Formula	Space group	System	experimental value	Method	Remark	Result
rhombohedral Ge1 N8 Si5	R-3m, #166	-	-	DFT (PBEsol)	-	energy relative to the composition-weighted average of Si3N4 and Ge3N4 in their Fd-3m forms 39.88 meV per atom
monoclinic Ge1 Si1 Ta1	C2, #5	(001) facet, 13.3 Å thick film	-	DFT (PBEsol)	-	E_vac − E_F 4.5 eV
wurtzite InP	P6_3mc, #186	(10-10) facet, 10.7 Å thick film	InP (P63mc): band gap 1.42 eV (nanostructure, 300 K, photoluminescence)	DFT (LDA)	-	calculated band gap E_g 1.0 eV
CuAu-I ordered InGaAs2	P-4m2	neutral Li interstitial, 32-atom cell	-	DFT (PBE)	-	maximum host-atom displacement 0.060 Å
trigonal Ge1 Si3 Sn2	P3m1, #156	-	-	SevenNet-0 (machine-learned potential)	-	arithmetic mean of the Voigt and Reuss shear moduli 7.75 GPa; aggregate Young's modulus Y (VRH) 22.15 GPa; elastic tensor component C11 71.88 GPa; elastic tensor component C12 42.04 GPa; elastic tensor component C13 39.26 GPa; elastic tensor component C33 85.57 GPa
orthorhombic La1 Sc1	Pmma, #51	-	-	DFT (PBEsol)	-	DOS within ~0.4 eV of E_F 1.397 states/eV per atom; frequency of the highest optical mode at Γ in the computed cell 172.8 cm^-1
Cd3MgZn2Te6	P31m	-	-	r²SCAN+rVV10	doubtful: it includes the strain energy of another functional's geometry	formation energy from the elements -0.6 eV/atom
NaCl-type LiI	-	(110) facet, 10.6 Å thick film	bulk LiI (Fm-3m): band gap 6.0 eV	PBEsol+D3(BJ)	-	calculated band gap E_g 3.5 eV
orthorhombic As1 P1 Ta2	Imm2, #44	(010) facet, 8.5 Å thick film	-	DFT (PBEsol)	-	E_vac − E_F 4.8 eV
monoclinic Ge2 Se1 Te1	P2_1/m, #11	-	-	r²SCAN+rVV10	-	lattice parameter along the a axis 9.170 Å; b 3.981 Å; length of lattice vector c 12.30 Å; ρ 5.603 g cm⁻³; mean nearest-neighbour (NN) spacing 2.629 Å; angle between the a and c axes of the conventional cell 111.7 degrees
rock-salt SnP	-	(001) facet, 11.2 Å thick film	-	DFT (PBE)	doubtful	surface energy γ 0.4 J/m^2
trigonal C1 Si3	P3m1, #156	(11-20) facet, 5.1 Å thick film	-	DFT (PBE)	-	mean nearest-neighbour (NN) spacing 1.979 Å; slab thickness d between the centres of the outermost atoms 4.379 Å; shortest interatomic contact 1.804 Å
tetragonal Si1 Te1 Zr1	P4/nmm, #129	neutral Te self-interstitial (Te_i), calculated in a cell of 24 atoms	-	SCAN	-	calculated electronic gap between occupied and empty levels 0.000 eV
trigonal Al1 Cu2 In1 O4	P-3m1, #164	(10-10) facet, 8.1 Å thick film	-	PBE+U+D3(BJ)	doubtful: it includes the strain energy of another functional's geometry	surface energy γ 0.9 J/m^2
Zr4C3N	R-3m	B substituting for C (site 2 of 2), 1 in 12	-	DFT (r2SCAN)	doubtful: it includes the strain energy of another functional's geometry	substitutional energy 1.2 eV
monoclinic Lu2 O7 Si2	C2/m, #12	-	-	DFT (r2SCAN)	doubtful: it includes the strain energy of another functional's geometry	formation energy from the elements -3.5 eV/atom
tetragonal As1 Nb1 Si1	P4/nmm, #129	(100) facet, 3.5 Å thick film	-	DFT (PBE)	-	E_vac − E_F 4.3 eV
cubic PdSe2	-	(111) facet, 7.2 Å thick film	PdSe2 (puckered pentagonal layered, Pbca): work function 4.88 eV (film, 20 layers, Kelvin probe force microscopy)	DFT (PBEsol)	-	E_vac − E_F 5.5 eV
trigonal Ge7 K1 Na1	P3m1, #156	(11-20) facet, 6.3 Å thick film	-	DFT (PBE)	-	surface energy γ 0.3 J/m^2
monoclinic Al1 Ga1 In2 P4	Cm, #8	(010) facet, 6.0 Å thick film	-	HSE06@PBE	-	conduction band minimum below the vacuum level 4.2 eV
Ba1 Sn5	-	(11-20)-oriented film, t ≈ 8 Å, outermost Sn atoms replaced with Pb	-	DFT (LDA)	doubtful	DOS within ~0.2 eV of E_F 0.575 states/eV per atom
WVS4	P-6m2	-	-	DFT (LDA)	-	DOS within ~0.4 eV of E_F 0.383 states/eV per atom; spin polarization around the Fermi energy -5.75 %; largest local magnetic moment (spin contribution) 0.276 Bohr magnetons
Nb2SC	Imm2	(010) surface, 9.5 Å film	-	BLYP	-	DOS within ~0.2 eV of E_F 0.614 states/eV per atom
HfZrTi2N4	I-4m2	-	-	PW91	-	DOS within ~0.4 eV of E_F 0.403 states/eV per atom
BiSb3Te6	Pm	sheet, 2 layers	-	RPBE+D3	-	ionization potential (IP) 4.7 eV
Si2GeSn	R3m	(11-20) surface, 8.2 Å film, hydrogen-capped	-	PET-MAD-S 1.6 (machine-learned potential)	-	E_surf with the bulk solid and H2 molecules as reference states 0.241 J/m^2
hexagonal Nb1 S8 W3	P-6m2, #187	Sb atom occupying a S lattice site (Sb_S) (site 3 of 4), 1 in every 24 substituted	-	PBE+D3(BJ)	-	substitutional energy 2.8 eV
Mn2SiGe	P21	(100) surface, 9.1 Å film	-	DFT (PBEsol)	-	E_vac − E_F 4.4 eV
TiVGe2	Imm2	(100) surface, 4.8 Å film	-	DFT (PBE)	-	DOS within ~0.2 eV of E_F 0.894 states/eV per atom
monoclinic Mg2 S3 Te3 Zn4	Cm, #8	(010) facet, 18.5 Å thick film	-	DFT (PBEsol)	-	calculated minimum direct energy gap 1.351 eV
fluorite-type CoSi2	Fm-3m	(111) surface, 12.2 Å film	-	WC	-	DOS within ~0.2 eV of E_F 0.511 states/eV per atom
orthorhombic CdSnO3	-	(001) facet, 8.2 Å thick film	-	MACE-MPA-0 (machine-learned potential)	-	surface energy γ 1.1 J/m^2